Simulation summary

Ga7N3As3P (R3m) was studied in MACE-MPA-0 (machine-learned potential) (remark: without LO-TO splitting), where its highest Γ-point phonon frequency equals 473 cm^-1. Within DFT (PBEsol), CdI2-type palladium ditelluride (remark: without LO-TO splitting) is found to have a highest Γ-point phonon frequency of 185 cm^-1. SnSi3 (P3m1) was studied in GFN1-xTB (tight binding) (remark: without LO-TO splitting), where its highest Γ-point phonon frequency equals 448 cm^-1. Within CHGNet 0.3.0 (machine-learned potential), Ba4FeNiO8 (Pc) (remark: without LO-TO splitting) is found to have a highest Γ-point phonon frequency of 582 cm^-1. Within PET-OMat-S+D3(BJ) (machine-learned potential), CdS (F-43m) (on the lattice of CdSe) (remark: without LO-TO splitting) is found to have a highest Γ-point phonon frequency of 178 cm^-1. Experimentally, CdS (F-43m) has a highest zone-centre phonon of 246 cm⁻¹ (film, 4.1 nm, 100 K, in situ resonant Raman). Within Stillinger-Weber (force field), Cd3SSeTe (P3m1) ((0001) plane strained biaxially by -1.5%) (remark: without LO-TO splitting) is found to have a highest Γ-point phonon frequency of 357 cm^-1. HgZnPI (P3m1) was studied in PBE+D3(BJ) (remark: without LO-TO splitting), where its highest Γ-point phonon frequency equals 318 cm^-1. Within MACE-MPA-0 (machine-learned potential), SnSi5 (Imm2) (pressurized to 0.5 GPa) (remark: without LO-TO splitting) is found to have a highest Γ-point phonon frequency of 428 cm^-1.